DFT results

Compound & Space group & System & Functional & Remark & Highest zone-center phonon [cm-1] & measured \\
\hline
Sr2TaO4 & I4/mmm & at 2 GPa & GGA-PBEsol & without LO-TO splitting & 670 & - \\
CuFeSb & P4/nmm & - & GGA-PBEsol & without LO-TO splitting & 253 & - \\
lonsdaleite Si & - & - & GGA-PBEsol & without LO-TO splitting & 504 & highest zone-centre phonon 516 cm⁻¹ (4-layer polytype, powder, Raman at room temperature) \\
AlIn$_3$N$_3$P & Cm & - & GGA-PBEsol & without LO-TO splitting & 637 & - \\
MoGaO$_4$F & P4/nmm & at 12 GPa & GGA-PBEsol & without LO-TO splitting & 1034 & - \\
Sn$_2$Cu$_2$Pt & P-6m2 & - & PET-MAD-S 1.6 (machine-learned potential) & without LO-TO splitting & 221 & - \\
KAsF4 & C2 & - & GGA-PBEsol & without LO-TO splitting & 588 & - \\
L21 AlRu$_2$Nb & - & +0.5% biaxial strain in the (001) plane & r²SCAN & without LO-TO splitting & 307 & - \\
HgSnSe & Cmme & +2% biaxial strain in the (001) plane & DFT-LDA & without LO-TO splitting & 139 & - \\
NbYSe$_4$ & C2/c & -1% biaxial strain in the (010) plane & r²SCAN & without LO-TO splitting & 284 & - \\
Li2CdGeS3Se & Cm & - & HSE & without LO-TO splitting & 389 & - \\
Ga$_2$Ru & I4/mmm & - & r²SCAN & without LO-TO splitting & 254 & - \\
Ti$_3$SSe$_3$Te$_2$ & P3m1 & - & rVV10 & without LO-TO splitting & 315 & - \\
AlGaZn$_4$ & Pmmm & - & PET-OMat-S (machine-learned potential) & without LO-TO splitting & 262 & - \\
CuIrMg$_4$ & I422 & at 10 GPa & r²SCAN & without LO-TO splitting & 353 & - \\
CoAuSn4 & P4/mmm & - & GGA-PBEsol & without LO-TO splitting & 174 & - \\
orthorhombic CaGeO$_3$ perovskite & - & -0.75% biaxial strain in the (100) plane & r2SCAN+D3(BJ) & without LO-TO splitting & 818 & - \\
VInAsF6 & P3 & on the lattice of VInSbF6 & MACE-MPA-0 (machine-learned potential) & without LO-TO splitting & 457 & - \\
CuRh$_2$Zr & P4/mmm & - & HSE12s & without LO-TO splitting & 222 & - \\
AlScN$_2$ & Pmmn & - & r²SCAN & without LO-TO splitting & 705 & - \\
Ga4Al4P3As5 & Cm & on the lattice of In4Al4P3As5 & MACE-MPA-0 (machine-learned potential) & without LO-TO splitting & 354 & - \\
MnC4 & Pnnm, orthorhombic & in the MnB4 lattice & r²SCAN & doubtful; without LO-TO splitting & 1504 & - \\
ZrHfCa$_2$P$_4$ & P2/m & - & GGA-PBEsol & without LO-TO splitting & 330 & - \\
hexagonal SnFe$_3$ & - & - & r²SCAN & without LO-TO splitting & 266 & - \\